DFT results

We ran TPSS on Sc2In2GaN5 in R-3m, No. 166 and found that its computed smallest direct gap is 1.711 eV.
When wurtzite ZnTe is calculated with HSE06, the computed smallest direct gap is 2.268 eV. Experiment gives ZnTe (P63mc) a band gap of 2.3 eV (nanostructure, micro-photoluminescence of single nanowires at room temperature).
We ran HSE06 on B2Al4AsSb5 in P3m1, No. 156 (under +4.5% shear between [0001] and [1-100]) and found that its computed smallest direct gap is 0.391 eV.
When GaAlN2 in P-4m2, No. 115 (at 5 GPa) is calculated with PBEsol, the computed smallest direct gap is 2.875 eV.
We ran r2SCAN on In2GaAsSb2 in P-4m2, No. 115 (at 2 GPa) (remark: doubtful: the gap is so narrow that the bands may be crossed or inverted) and found that its computed smallest direct gap is 0.092 eV.
We ran GW (G₀W₀@HSE06) on Sn2PtS3Se3 in P3m1, No. 156 (at 2 GPa) and found that its computed smallest direct gap is 1.855 eV.
We ran HSEsol on Na2GeN2 in I4/mmm, No. 139 ((100) biaxial strain, ε = -0.75%) and found that its computed smallest direct gap is 1.612 eV, its energy relative to the unstrained cell is 0.774 meV/atom and its mean in-plane stress, positive in tension is -1.029 GPa.
We ran HSE06 on MgAl2HfO6 in R3 and found that its computed smallest direct gap is 6.998 eV.